Calculated properties

dwornikite (NiSO4·H2O) | r2SCAN+U | pressure coefficient dω/dp of the highest optical phonon: -9.3 cm-1/GPa | Grüneisen parameter of the highest-frequency mode: -0.18 | minimum mode Grüneisen parameter for frequencies at or above 50 cm-1: -3.4 | modulus of volume elasticity: 63 GPa [expt.: bulk modulus 60 GPa (monoclinic kieserite type (alpha), high-pressure crystallography)]
Sn2Ba (P-3m1) | r²SCAN | pressure coefficient dω/dp of the highest optical phonon: 4.9 cm-1/GPa | Grüneisen parameter of the highest-frequency mode: 1.10 | minimum mode Grüneisen parameter for frequencies at or above 50 cm-1: 0.5 | modulus of volume elasticity: 36 GPa
V4CaO9 (P4/n) | r2SCAN+U | pressure coefficient dω/dp of the highest optical phonon: -2.1 cm-1/GPa | Grüneisen parameter of the highest-frequency mode: -0.10 | minimum mode Grüneisen parameter for frequencies at or above 50 cm-1: -0.1 | modulus of volume elasticity: 50 GPa
yttrium tritelluride (Cmcm) | r2SCAN+rVV10 | pressure coefficient dω/dp of the highest optical phonon: 5.3 cm-1/GPa | Grüneisen parameter of the highest-frequency mode: 1.30 | minimum mode Grüneisen parameter for frequencies at or above 50 cm-1: 0.7 | modulus of volume elasticity: 41 GPa
TiCa4N4 (P-1) | r²SCAN | pressure coefficient dω/dp of the highest optical phonon: 7.2 cm-1/GPa | Grüneisen parameter of the highest-frequency mode: 0.95 | minimum mode Grüneisen parameter for frequencies at or above 50 cm-1: 0.0 | modulus of volume elasticity: 95 GPa
Ba2ZnGe2O7 (P-421m) | r²SCAN | pressure coefficient dω/dp of the highest optical phonon: 9.1 cm-1/GPa | Grüneisen parameter of the highest-frequency mode: 0.91 | minimum mode Grüneisen parameter for frequencies at or above 50 cm-1: 0.21 | modulus of volume elasticity: 84 GPa
Sr2BaF6 (I4/mmm) | r²SCAN | pressure coefficient dω/dp of the highest optical phonon: 6.2 cm-1/GPa | Grüneisen parameter of the highest-frequency mode: 1.21 | minimum mode Grüneisen parameter for frequencies at or above 50 cm-1: 0.9 | modulus of volume elasticity: 69 GPa
Mn6ZrGe6 (P6/mmm) | r²SCAN | pressure coefficient dω/dp of the highest optical phonon: 4.9 cm-1/GPa | Grüneisen parameter of the highest-frequency mode: 1.99 | minimum mode Grüneisen parameter for frequencies at or above 50 cm-1: 0.91 | modulus of volume elasticity: 143 GPa
MgIn2S4 (Fd-3m) | r²SCAN | pressure coefficient dω/dp of the highest optical phonon: 6.6 cm-1/GPa | Grüneisen parameter of the highest-frequency mode: 1.35 | minimum mode Grüneisen parameter for frequencies at or above 50 cm-1: -0.8 | modulus of volume elasticity: 73 GPa
stannite-type CZGeS | r²SCAN | pressure coefficient dω/dp of the highest optical phonon: 6.5 cm-1/GPa | Grüneisen parameter of the highest-frequency mode: 1.46 | minimum mode Grüneisen parameter for frequencies at or above 50 cm-1: -0.5 | modulus of volume elasticity: 83 GPa
MgCu2-type Al2Sr | r²SCAN | pressure coefficient dω/dp of the highest optical phonon: 12.6 cm-1/GPa | Grüneisen parameter of the highest-frequency mode: 2.27 | minimum mode Grüneisen parameter for frequencies at or above 50 cm-1: 1.07 | modulus of volume elasticity: 52 GPa
trinickel boride (Pnma) | r²SCAN | pressure coefficient dω/dp of the highest optical phonon: 3.6 cm-1/GPa | Grüneisen parameter of the highest-frequency mode: 1.36 | minimum mode Grüneisen parameter for frequencies at or above 50 cm-1: 1.3 | modulus of volume elasticity: 250 GPa